DFT results

formula; space group; case; method; remark; result; measured
orthorhombic BaSi2; -; (010) plane strained biaxially by +0.8%; PBEsol; -; lowest zone-center optical phonon frequency (negative if imaginary) 54.47 cm⁻¹; -
monoclinic CsRbK2I4; P2/m; -; PBEsol; -; "hole effective mass mh* harmonically averaged over directions 1.052 m₀; arithmetic mean of the Voigt and Reuss shear moduli 5.37 GPa; Hill-averaged Young's modulus 13.91 GPa; νH 0.294; polycrystalline longitudinal sound velocity 2.288 km s⁻¹"; -
Co2N; Pnnm; +1.8% shear strain between [010] and [100]; HSE06; without LO-TO splitting; highest phonon wavenumber at q = 0 (without LO–TO splitting) 659 cm⁻¹; -
tetragonal K4GaBr5; I4; -; PBEsol; -; theoretical minimum direct band gap 3.272 eV; -
monoclinic LaAlO3; P21/m; -; r2SCAN; without LO-TO splitting; highest phonon wavenumber at q = 0 (without LO–TO splitting) 741 cm⁻¹; -
rhombohedral CsTaO3; R-3; -; HSE06; -; lowest zone-center optical phonon frequency (negative if imaginary) 57.71 cm⁻¹; -
TiAu5; Cmmm; at 5 GPa; PBEsol; -; lowest zone-center optical phonon frequency (negative if imaginary) 65.02 cm⁻¹; -
CdCo2O3; P3m1; -; HSE06; "not the ground state; doubtful"; theoretical bandgap energy 1.12 eV; -
CuAu-ordered CuAlS2; -; under 6 GPa; r2SCAN; -; volume per atom 17.2 Å³ per atom; CuAlS2 (I-42d) at ambient pressure: volume 18.38 Å³/atom (diffraction)
MnPt5; Cmmm; -; r2SCAN; -; volume per atom 15.1 Å³ per atom; -
rhombohedral ordered AlAs0.2Sb0.8; R3m; -; r2SCAN; without LO-TO splitting; highest phonon wavenumber at q = 0 (without LO–TO splitting) 359 cm⁻¹; -
Mo2W7; P-3m1; -; EAM (force field); without LO-TO splitting; highest phonon wavenumber at q = 0 (without LO–TO splitting) 242 cm⁻¹; -